Y3Fe5O12 (Ia-3d): theory against experiment

Formation energy. Calculations give -2.514 eV/atom with vdW-DF2, -2.217 eV/atom with DFT (PBEsol), -2.593 eV/atom with r2SCAN+rVV10, -2.32 eV/atom with BLYP, -2.547 eV/atom with PBE0, -2.546 eV/atom with DFT (r2SCAN), -2.528 eV/atom with PBE+U, -2.392 eV/atom with DFT (LDA), -2.362 eV/atom with rVV10, -2.046 eV/atom with revPBE, -2.172 eV/atom with DFT (PBE), -2.534 eV/atom with hybrid DFT (HSE06), -2.798 eV/atom with r2SCAN0 and -2.594 eV/atom with HSEsol. Measurements give -4980 kJ/mol, or -2.58 eV/atom (formation enthalpy, cubic garnet, powder, 298 K, oxide melt drop solution calorimetry).

Longitudinal speed of sound. Calculations give 7.17 km/s with r2SCAN+D4, 6.6 km/s with RPBE, 7.18 km/s with r2SCAN+rVV10, 6.86 km/s with DFT (PBEsol), 6.75 km/s with DFT (PBE), 6.95 km/s with DFT (LDA), 6.7 km/s with BLYP, 6.87 km/s with PBE+U, 6.63 km/s with revPBE, 6.8 km/s with PBE+D3, 7.17 km/s with r2SCAN+D3, 6.75 km/s with revPBE+D3, 7.2 km/s with r2SCAN+U and 7.14 km/s with DFT (r2SCAN). In the lab it is 7.29 km/s (garnet, 293 K) and 7.2 km/s (garnet).

Young's modulus. Calculations give 206 GPa with r2SCANh, 171 GPa with DFT (PBE), 196 GPa with DFT (r2SCAN), 204 GPa with PBE0, 198 GPa with r2SCAN+rVV10, 189 GPa with DFT (LDA), 198 GPa with r2SCAN+D3, 209 GPa with HSE06+D3, 167 GPa with BLYP, 199 GPa with r2SCAN+U, 162 GPa with RPBE, 180 GPa with DFT (PBEsol), 204 GPa with hybrid DFT (HSE06) and 172 GPa with revPBE+D3. In the lab it is 201.7 GPa (garnet, 296 K, Hill average of single-crystal stiffnesses).

Lattice constant a. Calculations give 12.32 Å with r2SCAN+rVV10, 12.41 Å with DFT (r2SCAN), 12.37 Å with PBE0, 12.41 Å with DFT (PBE), 12.37 Å with hybrid DFT (HSE06), 12.33 Å with r2SCAN0, 12.32 Å with r2SCAN+D3, 12.24 Å with DFT (PBEsol), 12.29 Å with HSE06+D3, 12.55 Å with RPBE, 12.55 Å with BLYP, 12.51 Å with revPBE, 12.09 Å with DFT (LDA) and 12.44 Å with rVV10. Measurements give 12.38 Å (garnet, 298 K), 12.37 Å (garnet), 12.376 Å (garnet, 0 K) and 12.345 Å (garnet, X-ray diffraction).

Bulk modulus. Calculations give 165 GPa with DFT (r2SCAN), 170 GPa with r2SCANh, 152 GPa with PBE+D3, 146 GPa with DFT (PBE), 168 GPa with r2SCAN+D4, 165 GPa with PBE0, 165 GPa with r2SCAN+U, 176 GPa with HSEsol, 156 GPa with B3LYP, 164 GPa with hybrid DFT (HSE06), 172 GPa with DFT (LDA), 173 GPa with HSE06+D3, 160 GPa with DFT (PBEsol) and 148 GPa with revPBE+D3. Experiment gives 161.5 GPa (garnet, single crystal, 296 K, from single-crystal stiffnesses), 163.1 GPa (garnet, single crystal, 298 K, from single-crystal stiffnesses) and 163.97 GPa (garnet, cubic, 293 K, adiabatic, from single-crystal elastic constants, ultrasonic pulse).

Net moment. Calculations give 0.25 μB/atom with DFT (PBEsol), 0.25 μB/atom with r2SCAN+D3, 0.25 μB/atom with PBE0, 0.25 μB/atom with r2SCAN+D4, 0.25 μB/atom with RPBE, 0.25 μB/atom with vdW-DF2, 0.25 μB/atom with DFT (r2SCAN), 0.25 μB/atom with DFT (PBE), 0.25 μB/atom with HSEsol, 0.25 μB/atom with DFT (LDA), 0.25 μB/atom with LAK, 0.25 μB/atom with r2SCAN+U, 0.25 μB/atom with r2SCAN+rVV10 and 0.25 μB/atom with hybrid DFT (HSE06). In the lab it is 0.25 μB (saturation moment per atom, garnet, approximate value), 0.251 μB (saturation moment per atom, garnet, 0 K) and 0.248 μB (saturation moment per atom, garnet, 0 K).

Density. Calculations give 5.15 g/cm³ with r2SCAN+U and 5.128 g/cm³ with DFT (r2SCAN). Experiment gives 5.169 g/cm³ (garnet).